BeZnSTe (space group Cm, monoclinic), (001) biaxial strain, ε = -0.8%
functional: GGA-PBEsol
calculated band gap: 1.49 eV

K<sub>2</sub>TaNbO<sub>6</sub> (space group R3m, rhombohedral), (0001) biaxial strain, ε = +1.5%
functional: PW91
volume: 13.5 Å³ per atom

TiSnO<sub>4</sub> (space group Pnc2, orthorhombic), uniaxial [010] strain of -0.8%
functional: PET-MAD-S 1.6 (machine-learned potential)
energy relative to the unstrained cell: 0.358 meV/atom
uniaxial stress, positive in tension: -1.288 GPa

LiCu<sub>2</sub>P<sub>2</sub> (space group I4/mmm, tetragonal)
functional: GGA-PBEsol
lattice constant a: 3.841 Å
lattice constant c: 9.441 Å
density: 4.673 g/cm³
mean distance to the nearest neighbour: 2.365 Å
experiment: a = 3.887, c = 9.55 Å (diffraction)

Mg<sub>2</sub>HfGeO<sub>6</sub> (space group R3, rhombohedral)
functional: GGA-PBE
electron effective mass: 0.45 electron masses

YInGaP<sub>3</sub> (space group C2/m, monoclinic)
functional: PET-OMat-S (machine-learned potential)
volume: 20.8 Å³ per atom

Ca<sub>2</sub>Hf<sub>2</sub>SiCl<sub>5</sub> (space group Immm, orthorhombic)
functional: vdW-DF2
remark: without LO-TO splitting
highest zone-center phonon: 432 cm⁻¹

AgBi2Sb2 (space group P-3m1), at 2 GPa
functional: PET-OMAD-S (machine-learned potential)
volume: 25.3 Å³ per atom

CdZn2S2Te (space group Imm2)
functional: GGA-PBE
remark: doubtful
mean electronic relative permittivity: 7.554
long-wavelength refractive index (mean over directions): 2.748

HfSn<sub>3</sub>S<sub>8</sub> (space group R-3m, rhombohedral), (0001) biaxial strain, ε = +0.5%
functional: PBE0@PBE
calculated band gap: 2.25 eV

VTi<sub>3</sub>Si<sub>4</sub> (space group Pmmm, orthorhombic)
functional: DFT-LDA
density of states within about 0.2 eV of the Fermi level: 0.630 states/eV per atom

PtGeO<sub>2</sub> (space group P4mm, tetragonal)
functional: DFT-LDA
remark: doubtful
electron effective mass: 0.28 electron masses

SiC<sub>7</sub> (space group P-43m, cubic), +2% (001) biaxial strain, out-of-plane dimension fixed
functional: GW (G0W0@PBE)
calculated band gap: 3.41 eV

YGa<sub>2</sub>N<sub>3</sub> (space group P3m1, trigonal)
functional: r²SCAN
lowest optical phonon at the zone centre (negative if imaginary): 64.95 cm⁻¹
mean electronic relative permittivity: 6.480
long-wavelength refractive index (mean over directions): 2.546

TiTaSe<sub>2</sub>Te<sub>2</sub> (space group P-6m2, hexagonal)
functional: rev-vdW-DF2
density: 7.272 g/cm³
mean distance to the nearest neighbour: 2.695 Å
lattice constant a: 3.537 Å
lattice constant c: 13.53 Å
mean distance from the Ti site to its 6 nearest neighbours: 2.764 Å

Sn<sub>2</sub>Ge<sub>5</sub>Si (space group Pm, monoclinic)
functional: GGA-PBEsol
calculated band gap: 0.00 eV

K<sub>3</sub>Cl<sub>2</sub>Br (space group I4/mmm, tetragonal)
functional: GGA-PBEsol
volume: 32.1 Å³ per atom

WMo<sub>2</sub> (space group P-3m1, trigonal), +2.4% uniaxial deformation along [0001], cell otherwise fixed
functional: GGA-PBE
calculated band gap: 0.00 eV

CdMn5S6 (space group C2/m)
functional: MACE-MPA-0 (machine-learned potential)
remark: not the ground state
bulk modulus: 58 GPa

La<sub>2</sub>Pd<sub>3</sub>IrGa<sub>4</sub> (space group P4mm, tetragonal)
functional: GGA-PBE
volume: 19.9 Å³ per atom

ScIn<sub>2</sub>N<sub>3</sub> (space group Cmc2<sub>1</sub>, orthorhombic), uniaxial [001] strain of -1%
functional: GGA-PBE
energy relative to the unstrained cell: 0.641 meV/atom
uniaxial stress, positive in tension: -1.147 GPa

Sr<sub>2</sub>TiSnO<sub>6</sub> (space group I4/m, tetragonal)
functional: SevenNet-0 (machine-learned potential)
volume: 13.0 Å³ per atom

alpha-B, sheared by +2.4% between the [1-100] and [0001] axes
functional: PBE0@PBE
calculated smallest direct gap: 2.933 eV
experiment: B (amorphous): smallest direct gap = 1.38 eV (film, from spectral dependence of imaginary permittivity, optical constants)

Sc<sub>2</sub>In (space group P6<sub>3</sub>/mmc, hexagonal), (10-10) biaxial strain, ε = -2.4%
functional: PET-OMAD-S (machine-learned potential)
energy relative to the unstrained cell: 9.866 meV/atom
mean in-plane stress, positive in tension: -3.144 GPa

Ca<sub>5</sub>Ge<sub>3</sub>H (space group I4/mcm, tetragonal)
functional: GGA-PBE
lattice constant a: 7.760 Å
lattice constant c: 14.52 Å
density: 3.185 g/cm³
mean distance to the nearest neighbour: 2.577 Å
experiment: a = 7.722, c = 14.66 Å

NiCu2 (space group I4/mmm), +0.8% biaxial strain in the (001) plane
functional: MEAM (force field)
energy relative to the unstrained cell: 0.735 meV/atom
mean in-plane stress, positive in tension: 1.239 GPa

Au (space group C2/m, monoclinic)
functional: GGA-PBEsol
volume: 17.0 Å³ per atom
experiment: Au (Fm-3m): volume = 16.96 Å³/atom (diffraction)

TaW<sub>2</sub>Mo (space group F-43m, cubic)
functional: GGA-PBE
density of states within about 0.2 eV of the Fermi level: 0.411 states/eV per atom
mean Fermi velocity: 7.846 10⁵ m/s

Co<sub>4</sub>AlSiO<sub>8</sub> (space group F-43m, cubic), uniaxial [111] strain of +2.4%
functional: r²SCAN
magnetic moment: 0.93 μB per atom

Hf<sub>4</sub>SiC (space group Imma, orthorhombic)
functional: GGA-PBEsol
density of states within about 0.4 eV of the Fermi level: 0.589 states/eV per atom

Mg<sub>2</sub>HfZrO<sub>6</sub> (space group P4/mmm, tetragonal)
functional: GGA-PBEsol
remark: doubtful
mean electronic relative permittivity: 5.123
long-wavelength refractive index (mean over directions): 2.264

TiSiC<sub>2</sub> (space group P6<sub>3</sub>mc, hexagonal)
functional: DFT-LDA
remark: without LO-TO splitting
highest zone-center phonon: 814 cm⁻¹